Computed values

LaMnSbO$_{6}$ (No. 163)
functional: DFT-HSE06
calculated band gap: 4.38 eV

CdGa$_{4}$Sb$_{4}$Se (No. 160)
functional: DFT-HSE06
calculated band gap: 0.69 eV

zinc tantalum nitride (Zn$_{2}$TaN$_{3}$) (No. 36)
functional: G0W0 with spin-orbit coupling
calculated band gap: 3.60 eV
expt.: Zn2TaN3 (alloy, P63mc): band gap 2.4 eV (film, UV-Vis absorption)

NaLaW2O8 (I-4)
functional: DFT-HSE06
calculated band gap: 5.78 eV
expt.: NaLaW2O8 (I41/a): optical gap 4.07 eV (powder, UV absorption spectroscopy)

Bi$_{4}$Te$_{5}$S (No. 166)
functional: DFT-HSE06
calculated band gap: 0.72 eV

HfGeO4 (I41/amd)
functional: DFT-HSE06
calculated band gap: 6.30 eV

Ga$_{4}$SiO$_{8}$ (No. 12)
functional: DFT-HSE06
calculated band gap: 4.60 eV

intermetallic Cu$_{23}$Ag$_{17}$ (No. 1)
functional: DFT-r2SCAN
calculated band gap: 0.00 eV

Sr2CdP2 (Cmc21)
functional: DFT-HSE06
calculated band gap: 1.66 eV

RbIO3 (R3m)
functional: HSE06+D3
calculated band gap: 3.94 eV
expt.: optical gap 4.0 eV (at an unstated temperature)

calcium bismuth oxide (Ca$_{4}$Bi$_{2}$O$_{9}$) (No. 165)
functional: DFT-HSE06
calculated band gap: 3.31 eV

zinc-blende beryllium polonide
functional: DD-RSH-CAM with spin-orbit coupling
calculated band gap: 1.56 eV

CuAlS2 (R-3m)
functional: DFT-HSE06
calculated band gap: 2.55 eV
expt.: CuAlS2 (chalcopyrite): band gap 3.5 eV (approximate)

AgPS (Pnma)
functional: DFT-HSE06
calculated band gap: 0.89 eV

barium manganese sulfide (Ba$_{2}$MnS$_{3}$) (No. 62)
functional: r2SCAN+rVV10
calculated band gap: 1.97 eV

Sc4Cr2O9 (P-3c1)
functional: r2SCAN+U
calculated band gap: 3.34 eV